Computed values

Ge1 In2 O7 Si1 (Cm) / DFT (PBE) (remark: doubtful) / hole conductivity effective mass (directional harmonic mean) 1.694 m0
ordered Ge₀.₂₅Si₀.₇₅O₂ (C2) / HSE06@PBE / theoretical energy band gap 6.86 eV
ordered W₀.₅Mo₀.₅Si₂(0 1 0) surface (Cmmm), slab thickness = 7.8 Å / DFT (PBE) (remark: doubtful: it includes the strain energy of another functional's geometry) / surface energy per unit area 2.39 J m-2
MnFeGe2 (P21), (001) surface, 9.4 Å film / DFT (PBE) / work function φ 4.43 eV
K1 Li1 Te1 (P4/nmm), Na replacing K, substituted fraction x = 1/8 / DFT (PBEsol) / lattice parameter a 4.737 Å / lattice parameter c 7.641 Å / average of the 9 shortest interatomic distances from the doping site 3.422 Å / change in average atomic volume -1.628 %
C1 N2 Ti3(0 0 1) surface (I4/mmm), slab thickness = 6.4 Å / DFT (PBEsol) / mean NN distance 2.067 Å / vertical distance between the film's topmost and bottommost nuclei 4.342 Å / shortest interatomic distance 2.016 Å
P4 Sr3(0 1 0) surface (Fdd2), slab thickness = 8.6 Å / r2SCAN meta-GGA / theoretical direct gap Eg,dir 1.272 eV
Nb (Im-3m) / r2SCAN meta-GGA / V/N 18.0 Å3/atom [measured: volume = 18.56 Å³/atom (diffraction)]
Cl1 Cs2 F1 (R3̄m), neutral missing Cs atom, -1.2% biaxial strain in the (0001) plane of the ordered structure, 28-atom supercell, referenced to the pure elements / SevenNet-l3i5 (machine-learned potential) / E_form 3.27 eV
As1 B8 P3 Sb4 (I4̄m2) / MACE-MPA-0 (machine-learned potential) / E_f 0.15 eV atom⁻¹
Ru, (0001) film, about 9 Å thick, with Pt for the outermost Ru / DFT (PBEsol) / density of electronic states g(E) within roughly 0.2 eV on either side of the Fermi level 0.978 states/eV per atom
Mo3 S8 Ta1 (Pmm2), Br replacing S (site 1 of 4), substituted fraction x = 1/16 / PBE+D3(BJ) (remark: doubtful) / density of electronic states g(E) within roughly 0.4 eV on either side of the Fermi level 0.141 states/eV per atom
Cu2 Ge2 La1 (I4/mmm) / r2SCAN+rVV10 / density of electronic states g(E) within roughly 0.2 eV on either side of the Fermi level 0.275 states/eV per atom
stishovite (silicon dioxide), neutral missing O atom, supercell of 24 atoms / DFT (PBE) / average outward movement of the atoms coordinating the defect site -0.041 Å / displacement d_max of the most displaced host atom 0.085 Å
Ag4 Co1 Cu8 Ni3 (P3m1) / r2SCAN meta-GGA / V/N 12.9 Å3/atom
tetragonal bismuthyl iodide, Cd replacing Bi, substituted fraction x = 1/8 / DFT-LDA / ΔE_sub 1.21 eV
AlGaN2 (Pca21), (100) surface, 13.7 Å film / DFT (PBEsol) / theoretical direct gap Eg,dir 2.214 eV
ordered NiGe₀.₅Si₀.₅(0 0 1) surface (P2₁/m), slab thickness = 5.8 Å / DFT (PBE) / mean NN distance 2.304 Å / vertical distance between the film's topmost and bottommost nuclei 4.570 Å / shortest interatomic distance 2.268 Å
ordered W₀.₅Mo₀.₅S₂ (Pm), two-dimensional structure, 3L / optB88-vdW (remark: doubtful) / IP 5.56 eV
γ-magnesium silver antimonide / DFT-LDA / density of electronic states g(E) within roughly 0.4 eV on either side of the Fermi level 0.147 states/eV per atom
Cu2 La1 Si2 (I4/mmm), Ge replacing Si, substituted fraction x = 1/10 / DFT (PBE) / density of electronic states g(E) within roughly 0.4 eV on either side of the Fermi level 0.288 states/eV per atom
In1 K1 Te2 (I4/mcm), neutral K on the In site, supercell of 32 atoms / r2SCAN meta-GGA / average outward movement of the atoms coordinating the defect site 0.452 Å / displacement d_max of the most displaced host atom 0.487 Å
Cl4 Pd1 Tl2 (P4/mmm), Cd replacing Tl, substituted fraction x = 1/8 / PET-OMAD-S (machine-learned potential) / ΔE_sub 0.56 eV
Rb2NaScF6 (Fm-3m) / DFT-LDA / V/N 14.6 Å3/atom
Cr1 S4 Ti1 (P2/m), two-dimensional structure, 1-layer / r2SCAN meta-GGA / magnetization M 0.36 μ_B/atom
ordered Mg₀.₂Cd₀.₈Se₀.₆Te₀.₄(112̄0) surface (R3m), slab thickness = 6.6 Å / DFT (PBEsol) / surface energy per unit area 0.34 J m-2
rhombohedral Al4C3 (R-3m) / rev-vdW-DF2 (remark: doubtful: it includes the strain energy of another functional's geometry) / E_f -0.20 eV atom⁻¹ [measured: formation enthalpy = -0.309 eV/atom (298 K)]
ordered Sn₀.₅Si₀.₅O₂ (C222₁) / DFT (PBEsol) / D_calc 3.591 g/cc / mean NN distance 1.688 Å / lattice parameter a 7.210 Å / b-axis length 7.233 Å / lattice parameter c 7.477 Å / Sn–neighbour distance averaged over the 4 closest atoms 1.945 Å
Ca2 Cd1 Ge1 (Fmmm), Hf replacing Ca (14-fold site), x_Hf = 25% / r2SCAN meta-GGA (remark: doubtful: the average over energy may be far from the value at the Fermi level itself, and can even change the other way) / density of electronic states g(E) within roughly 0.4 eV on either side of the Fermi level 0.396 states/eV per atom
Cl1 F1 Na2(1 1 0) surface (P4/mmm), slab thickness = 13.3 Å / PBE+D3(BJ) / theoretical direct gap Eg,dir 4.972 eV
HfZrTa2Se8, sheet / DFT (PBEsol) (remark: doubtful: it includes the strain energy of another functional's geometry) / E_f -1.01 eV atom⁻¹
P2 Pt1 Se6 Sn1 (C2), two-dimensional structure, 1-layer / DFT-LDA / electron affinity 4.71 eV